Within HSE06+D3, AuH₄WNTe₄ (I4̄, no. 82) is found to have a calculated minimum direct energy gap of 1.302 eV.
ordered Zn₀.₄Hg₀.₆Te (I4̄m2, no. 119) was studied in HSE, where its calculated minimum direct energy gap equals 0.772 eV.
Ga₃N₂P (Cmc2₁, no. 36) was studied in GW (G0W0@r2SCAN), where its calculated minimum direct energy gap equals 2.950 eV.
CuO₂F (C222₁, no. 20) was studied in HSE06+D3(BJ) (remark: doubtful), where its calculated minimum direct energy gap equals 0.988 eV.
Within r2SCAN0, InGa₃Tl₄Se₈ (P3m1, no. 156) ((0001) plane strained biaxially by +1%) is found to have a calculated minimum direct energy gap of 0.941 eV.
BaCd₂P₂ (P3̄m1, no. 164) was studied in r²SCAN, where its calculated minimum direct energy gap equals 1.218 eV. When it is measured, the band gap is 1.46 eV (powder, photoluminescence).
Within LDA, C₇H₆ClNO₄S (P1̄, no. 2) (uniaxial [001] strain of -1.5%) (remark: doubtful: the cell may not be fully relaxed) is found to have a calculated minimum direct energy gap of 2.467 eV.
C12H10Cl2HgN2O4 (P-1) (at 0.5 GPa) was studied in HSE06+D3(BJ), where its calculated minimum direct energy gap equals 3.330 eV.
Within evGW@r2SCAN, C₆H₈Al₂O₄ (P1̄, no. 2) (uniaxial [001] strain of -1%) is found to have a calculated minimum direct energy gap of 6.312 eV.
ScF₃ (P6₃/mmc, no. 194) was studied in r²SCAN, where its calculated minimum direct energy gap equals 5.728 eV.
C9H8BrNS (P-1) (at 0.5 GPa) was studied in r2SCANh (remark: doubtful: the cells may differ in a second way, such as a distortion that only some of them made, so their differences needn't come from the stated change), where its calculated minimum direct energy gap equals 2.874 eV.
Within r²SCAN, WO3 (P-421m) (+1.5% shear strain between [110] and [001]) is found to have a calculated minimum direct energy gap of 1.540 eV. As measured, unstrained WO3 (P21/c) has a smallest direct gap of 3.5 eV (direct optical gap, photoelectrochemical).
ordered GaAs₀.₂Sb₀.₈ (I4̄, no. 82) was studied in GW (G0W0@r2SCAN), where its calculated minimum direct energy gap equals 0.970 eV. As measured, GaAs0.2Sb0.8 (alloy, F-43m) has a band gap of 0.68 eV (polycrystal, 300 K, optical).
Within DD-r2SCANH, KNbO₃ (Pm3̄m, no. 221) is found to have a calculated minimum direct energy gap of 3.996 eV.
Within HSE, CdSnZn₂O₄ (Pmm2, no. 25) is found to have a calculated minimum direct energy gap of 2.095 eV.
Zn₄P₆N₁₂S (I4̄3m, no. 217) (uniaxial [111] strain of -4.5%) was studied in HSE, where its calculated minimum direct energy gap equals 5.874 eV.
CaB₂F₈ (P3̄m1, no. 164) was studied in MN15-L, where its calculated minimum direct energy gap equals 7.988 eV.
stannite Cu₂ZnGeSe₄ (I4̄2m, no. 121) (uniaxial [110] strain of +3%, laterally clamped) was studied in HISS+SOC, where its calculated minimum direct energy gap equals 1.178 eV, its ΔE vs. the undeformed cell equals 7.047 meV per atom and its stress along the uniaxial loading direction (positive for tension) equals 3.374 GPa. In the lab, unstrained Cu2ZnGeSe4 (I-4) shows a band gap of 1.38 eV (powder, diffuse reflectance).
Within HSE06@PBE, Y2O3 (Pbcn) is found to have a calculated minimum direct energy gap of 6.171 eV. As measured, Y2O3 (cubic, Ia-3) has a band gap of 5.6 eV.
Within HSE06+D3(BJ), C₄H₅NO₄Te (P1̄, no. 2) (remark: doubtful: it relaxed to a cell whose proportions differ from the given one's by over 8%) is found to have a calculated minimum direct energy gap of 3.348 eV and a harmonic mean of the directional hole effective masses of 4.414 m_e.
MgCd₂S₃ (P3m1, no. 156) was studied in HSE06@PBE, where its calculated minimum direct energy gap equals 2.547 eV.
Within rSCAN, PdS2Br6 (P-1) (on the lattice of PdSe2Br6) is found to have a calculated minimum direct energy gap of 1.482 eV.
PbCO₃ (Pmmn, no. 59) was studied in HSE, where its calculated minimum direct energy gap equals 4.980 eV. In the lab, PbCO3 (Pnma) shows a band gap of 4.4 eV.
Within HSE, Ga₆AsP₅ (C222, no. 21) (uniaxial [010] strain of -1.6%) is found to have a calculated minimum direct energy gap of 2.104 eV.
POF (P2₁, no. 4) (uniaxial [001] strain of +3.6%) was studied in LDA (remark: doubtful: the cell may not be fully relaxed), where its calculated minimum direct energy gap equals 4.091 eV.
C8H9NSe (P-1) (at 1.5 GPa) was studied in DD-RSH-CAM, where its calculated minimum direct energy gap equals 3.671 eV.
Within HSE06+D3, C₁₈H₄Cl₄N₄S₄ (P1̄, no. 2) (under 1 GPa pressure) is found to have a calculated minimum direct energy gap of 2.011 eV.
Within rev-vdW-DF2, C2H4N2Se2 (P21/c) is found to have a calculated minimum direct energy gap of 1.697 eV.
CaSnTeO₆ (P312, no. 149) (uniaxial [11̄00] strain of +1%) was studied in HSE, where its calculated minimum direct energy gap equals 4.860 eV, its harmonic mean of the directional hole effective masses equals 3.725 m_e, its ΔE vs. the undeformed cell equals 0.642 meV per atom and its stress along the uniaxial loading direction (positive for tension) equals 1.894 GPa.
Within PBE0, MgCdSeTe (P3m1, no. 156) is found to have a calculated minimum direct energy gap of 2.417 eV.
Within HSE, BaCF (C2/m, no. 12) (+4.5% shear deformation between [100] and [010]) is found to have a calculated minimum direct energy gap of 4.718 eV, a ΔE vs. the undeformed cell of 2.839 meV per atom and a τ of 0.936 GPa.
Within GGA-PBEsol, stannite Ag2ZnSiSe4 (I-42m) is found to have a calculated minimum direct energy gap of 0.346 eV.